Crystal & Symmetry & System & Functional & Remark & Result & observed \\
\hline
orthorhombic SiSe2 & Ibam & -0.5% biaxial strain in the (100) plane & r²SCAN+D3(BJ) & - & distance from Si to its farthest first-shell neighbor 2.279 Å; ε$_{zz}$ (z normal to the (100) plane) 0.284 % & - \\
Li$_{2}$GeWSe$_{6}$ & R3 & - & PET-MAD-S 1.6 (machine-learned potential) & - & formation energy from the elements -0.54 eV/atom & - \\
ZnSe & - & - & GGA-PBE & - & Hill-averaged shear modulus G$_{H}$ 27.42 GPa; aggregate Young's modulus Y (VRH) 70.94 GPa; single-crystal elastic constant C11 80.34 GPa; single-crystal elastic constant C12 45.71 GPa; single-crystal elastic constant C44 37.32 GPa & shear modulus = 29.1 GPa, Young's modulus = 70.9 GPa, C11 = 89.5 GPa (zinc blende), C12 = 48.8 GPa (cubic, 293 K), C44 = 40.6 GPa (zinc blende) \\
HfZr2TiSi4 & Pmm2 & - & MACE-MPA-0 (machine-learned potential) & - & mean atomic volume 17.2 Å^3/atom & - \\
In$_{2}$P$_{3}$ & C2/m & fixed Au$_{2}$P$_{3}$ cell & TPSS & - & DOS near E$_{F}$ (about ±0.2 eV) 0.383 states/eV per atom & - \\
TiPtS$_{4}$ & P2/m & - & DFT-LDA & - & calculated bandgap 0.31 eV & - \\
VNbC$_{2}$ & P$\bar{6}$m2 & (0001) plane strained biaxially by -2% & GGA-PBE & - & mean atomic volume 10.0 Å^3/atom & - \\
CdV$_{2}$O$_{6}$ & Fm$\bar{3}$m & - & MACE-MPA-0 (machine-learned potential) & - & mean atomic volume 11.8 Å^3/atom & CdV2O6 (C2/m): volume = 12.01 Å³/atom (diffraction) \\
WMoSe4 & - & sheet & HSE06@PBE & - & calculated lowest direct bandgap 1.997 eV & - \\
Sr$_{2}$NF & R$\bar{3}$m & - & GGA-PBE & - & calculated lowest direct bandgap 1.569 eV & - \\
ordered Mg$_{0.25}$Hg$_{0.75}$S & Pm & - & MACE-MPA-0 (machine-learned potential) & - & mean atomic volume 26.1 Å^3/atom & - \\
CoAgAl$_{2}$ & P4/mmm & (001) plane strained biaxially by -3.6% & GGA-PBEsol & - & total magnetic moment per atom 0.09 Bohr magnetons per atom & - \\
PtCu$_{3}$As$_{2}$ & P$\bar{4}$m2 & shear strain of +4.5% between the [001] and [110] directions & DFT-LDA & - & average distance from each atom to its closest neighbor 2.435 Å; shortest Cu–X distance (X in the first shell) 2.369 Å; distance from Cu to its farthest first-shell neighbor 2.746 Å & - \\
ScPb$_{2}$NbO$_{6}$ & Amm2 & - & GGA-PBE & - & mean atomic volume 14.3 Å^3/atom & - \\
MgGeO$_{2}$ & Cmc2$_{1}$ & - & rev-vdW-DF2 & - & formation energy from the elements -1.91 eV/atom & - \\
WSSe & - & isolated sheet & GGA-PBE & - & ionisation energy 5.33 eV & - \\
TiNbO4 & R-3m & - & MACE-MPA-0 (machine-learned potential) & - & bulk modulus K 235 GPa & - \\
ordered MoSe$_{0.75}$S$_{1.25}$ & Cm & (100) plane strained biaxially by -1.2% & PBE+D3(BJ) & - & hole effective mass (harmonic mean over directions) 0.882 m₀; strain energy 4.540 meV/atom; avg. in-plane stress (+ = tension) -3.216 GPa & - \\
ScBiO$_{2}$Se & I4mm & - & MACE-MPA-0+D3(BJ) (machine-learned potential) & - & lowest Γ-point phonon frequency excluding acoustic modes (imaginary reported as negative) 64.77 cm^-1 & - \\
HgSO$_{4}$ & F$\bar{4}$3m & - & GGA-PBE & - & calculated bandgap 1.41 eV & HgSO4 (Pmn21): band gap = 4.13 eV (298 K, UV-Vis-NIR transmittance) \\
Eu$_{2}$PtAu & Fm$\bar{3}$m & (001) plane strained biaxially by +2.4% & GGA-PBEsol & - & mean atomic volume 23.3 Å^3/atom & - \\
Cd$_{7}$Sn & P4/mmm & - & r²SCAN & - & lattice parameter along the a axis 4.479 Å; cell parameter along the c axis 9.007 Å; mass per unit volume 8.324 g/cc; average distance from each atom to its closest neighbor 3.128 Å & - \\
B2 SrCd & - & - & MACE-MPA-0 (machine-learned potential) & without LO-TO splitting & maximum zone-center phonon frequency (no LO-TO splitting) 91 cm^-1 & - \\
La4Zr3O12 & R-3 & +0.5% biaxial strain in the (0001) plane & SCAN & - & calculated lowest direct bandgap 4.362 eV & - \\